Li5SbSe4 [Immm]
functional: r²SCAN
effective mass of electrons: 0.40 m_e

Mg3 Pd1 [Cmcm]
functional: r²SCAN
average volume per atom: 20 Å³ per atom
observed: Mg3 Pd1 (P63cm): volume 19.39 Å³/atom (293 K, diffraction)